Computed values

Q: What does DFT (LDA) give for shandite (Ni3Pb2S2) ((0001)-plane biaxial strain: -1.5%)?
A: The energy relative to the unstrained cell is 3.427 meV/atom and the mean in-plane stress, positive in tension is -2.391 GPa.

Task: estimate the DFT (PBE) result for In2GaAlN4 in P3m1.
Answer: elastic constant C33 299.9 GPa and elastic constant C44 60.54 GPa

Q: What does SevenNet-0 (machine-learned potential) give for Sn2CGe in R3m, no. 160 (remark: doubtful: it relaxed to a cell whose proportions differ from the given one's by over 8%; without LO-TO splitting)?
A: The highest zone-center phonon frequency is 493 cm⁻¹.

Task: estimate the DFT (LDA) result for In2NSb in P-4m2, no. 115.
Answer: elastic constant C44 16.45 GPa

Q: What does DFT (PBE) give for AlTaO4 (aluminum orthotantalate) in Cmc2_1, no. 36 (remark: doubtful)?
A: The mean electron effective mass is 2.07 electron masses.

Q: What does MACE-MPA-0 (machine-learned potential) give for LuNbO4 (lutetium orthoniobate) in P-4m2, no. 115 (pressure: 4 GPa)?
A: The volume is 11.0 Å³ per atom.

Q: What does DFT (PBE) give for a two-dimensional (2D) nanosheet of AuHO2 (remark: doubtful; without LO-TO splitting)?
A: The highest zone-center phonon frequency is 1626 cm⁻¹.

Q: What does PBE+U give for Mg23Eu6C in Fm-3m?
A: The lattice constant a is 14.71 Å.

Task: estimate the DFT (r2SCAN) result for InGaS3 in C2/m, no. 12 (+1% (001) biaxial strain, out-of-plane dimension fixed).
Answer: energy relative to the unstrained cell 1.910 meV/atom and mean in-plane stress, positive in tension 1.488 GPa

Q: What does PW91 give for a two-dimensional (2D) nanosheet of VSnSe4 (in the TaSnSe4 lattice)?
A: The density of states within about 0.2 eV of the Fermi level is 0.512 states/eV per atom.

Q: What does DFT (r2SCAN) give for GeSi11 in Pmm2, no. 25 (under uniaxial strain of +3% in the [010] direction)?
A: The lowest optical phonon at the zone centre (negative if imaginary) is 100.5 cm⁻¹.

Q: What does PBE+D3(BJ) give for In3P2As in P3m1, no. 156?
A: The computed band gap is 0.21 eV.

Q: What does DFT (r2SCAN) give for Nb2Se5 in I4/mmm, no. 139 (pressure: 4 GPa)?
A: The density of states within about 0.2 eV of the Fermi level is 0.434 states/eV per atom.

Q: What does PBEsol0 give for Be3ZnSe4 in R3m, no. 160 (in the Be3ZnS4 lattice)?
A: The computed smallest direct gap is 4.534 eV.

Task: estimate the PET-MAD-S 1.6 (machine-learned potential) result for MgZnO2 in Pmc2_1, no. 26 (under uniaxial strain of -1.6% in the [100] direction).
Answer: energy relative to the unstrained cell 1.237 meV/atom and uniaxial stress, positive in tension -2.104 GPa

Task: estimate the DFT (PBE) result for YSc2InN4 in I-4m2.
Answer: mean electron effective mass 0.30 electron masses

Q: What does RPBE give for MoRe in P3m1 (at 4 GPa)?
A: The density of states within about 0.2 eV of the Fermi level is 1.116 states/eV per atom and the mean Fermi velocity is 3.747 10⁵ m/s.

Q: What does DFT (PBEsol) give for R-phase bismuth iron oxide ((0001)-plane biaxial strain: +3.6%)?
A: The strain normal to the (0001) plane is -2.664 %.

Q: What does r²SCAN+D3(BJ)-ATM give for GaAl3As4 in Amm2, no. 38?
A: The lowest optical phonon at the zone centre (negative if imaginary) is 69.20 cm⁻¹, the mean electronic relative permittivity is 8.903 and the long-wavelength refractive index (mean over directions) is 2.984.
As measured, Al0.75Ga0.25As (alloy, F-43m) has a refractive index of 3.08 (film, at 1310 nm, m-line grating coupling).

Task: estimate the MACE-MPA-0 (machine-learned potential) result for TiSiO4 in P2 (-1.5% biaxial strain in the (100) plane).
Answer: volume 15.7 Å³ per atom

Q: What does DFT (PBE) give for YBi2O4Cl in P4/mmm, no. 123 (under uniaxial strain of +2.25% in the [001] direction)?
A: The volume is 17.5 Å³ per atom.
Measurements on unstrained YBi2O4Cl (P4/mmm) find a volume of 16.46 Å³/atom (diffraction).

Task: estimate the WC result for GaInN2 in P4/mmm, no. 123.
Answer: density of states at the Fermi level 0.133 states/eV per atom

Q: What does DFT (PBEsol) give for W3NbS8 in P-6m2, no. 187?
A: The density of states within about 0.4 eV of the Fermi level is 0.183 states/eV per atom.

Q: What does DFT (r2SCAN) give for NiCu2Hg in P4/mmm, no. 123?
A: The density of states within about 0.2 eV of the Fermi level is 0.306 states/eV per atom and the mean Fermi velocity is 5.369 10⁵ m/s.

Task: estimate the DFT (PBE) result for MgZn2S2Te in Imm2, no. 44.
Answer: transverse speed of sound in a polycrystal 2.378 km/s and elastic Debye temperature 274.1 K

Task: estimate the B3LYP result for Pb2HfTiO6 in P4mm, no. 99.
Answer: computed smallest direct gap 4.397 eV

Q: What does DFT (LDA) give for AlB3N2As2 in P3m1?
A: The volume is 12.3 Å³ per atom.

Q: What does DFT (r2SCAN) give for CaPt2 in Fd-3m (on the lattice of CaAl2)?
A: The density of states within about 0.2 eV of the Fermi level is 0.675 states/eV per atom, the shear modulus (Hill average) is 36.99 GPa, the Young's modulus (Hill average) is 95.21 GPa, the elastic constant C11 is 113.9 GPa, the elastic constant C12 is 54.72 GPa and the elastic constant C44 is 42.94 GPa.

Task: estimate the SevenNet-0 (machine-learned potential) result for anti-Ruddlesden-Popper Sr4P2O.
Answer: bulk modulus 50 GPa

Task: estimate the PET-OMAD-S (machine-learned potential) result for HfTa3C4 in Pm-3m, no. 221 (pressure: 5 GPa).
Answer: volume 11.0 Å³ per atom

Task: estimate the DFT (PBE) result for Sn2Al in I4/mmm.
Answer: volume 24.4 Å³ per atom

Q: What does RPBE give for RuNiAl2 in P4/mmm?
A: The density of states within about 0.2 eV of the Fermi level is 0.360 states/eV per atom and the mean Fermi velocity is 5.186 10⁵ m/s.